monoclinic GdRh5Cd3B [No. 10]
functional: r²SCAN
ΔHf: -0.4 eV atom⁻¹

tetragonal Y2CuO4 [No. 139]
functional: r²SCAN
density: 5.90 g/cc
energy above the convex hull of competing phases: 28 meV/atom
atomisation energy per atom: 6.31 eV atom⁻¹

tetragonal RbMn2AsPo [No. 107]
functional: PBEsol
volume per atom: 26 Å³/atom

triclinic TlSbSe2 [No. 2]
functional: r²SCAN
volume per atom: 30 Å³/atom
measured: TlSbSe2 (Cmmm): volume 28.21 Å³/atom (diffraction)

monoclinic Li2CdCl4 [No. 5]
functional: r²SCAN+rVV10
magnetic moment per atom: 0.0 μB per atom

KTlAu2I4 [I422]
functional: r²SCAN+rVV10
ΔHf: -0.6 eV atom⁻¹

orthorhombic K2NiPt2S4 [No. 69]
functional: r²SCAN+rVV10
ΔHf: -0.8 eV atom⁻¹

tetragonal MnIrPt [No. 99]
functional: r²SCAN
ΔHf: -0.4 eV atom⁻¹

orthorhombic YB2C [No. 55], temperature: 3200
functional: PET-MAD
max(αa, αb, αc) − min(αa, αb, αc) for 300–3200 K (MD, universal ML potential): 4.9 ppm/K

tetragonal Fe2W2O9 [No. 87]
functional: r²SCAN+U
density: 3.61 g/cc
energy above the convex hull of competing phases: 101 meV/atom

orthorhombic MnSnF8 [No. 65]
functional: r²SCAN+rVV10
shear modulus G: 49 GPa
Young's modulus of elasticity: 118 GPa

hexagonal PaAuZn [No. 194]
functional: r²SCAN
volume per atom: 20 Å³/atom

tetragonal CsIr4Ge4 [No. 87]
functional: the learned potential PET-MAD, at its own relaxed structure and not DFT's
mean atomic volume of the MLFF-optimized structure: 19.22 Å³/atom
E_f (MLIP energies, MLIP-relaxed geometries): -0.235 eV atom⁻¹
MLIP energy above competing phases (MLIP-relaxed structures): 110 meV/atom

trigonal RhSeI [No. 156]
functional: HSE06
calculated minimum direct band gap: 1.38 eV
calculated SOC-corrected band gap: 0.28 eV

cubic He2MnMoF6 [No. 225]
functional: r²SCAN
energy above the convex hull of competing phases: 11 meV/atom

monoclinic RbAgHfTe3 [No. 11]
functional: PBE
density: 6.21 g/cc
energy above the convex hull of competing phases: -34 meV/atom
atomisation energy per atom: 3.60 eV atom⁻¹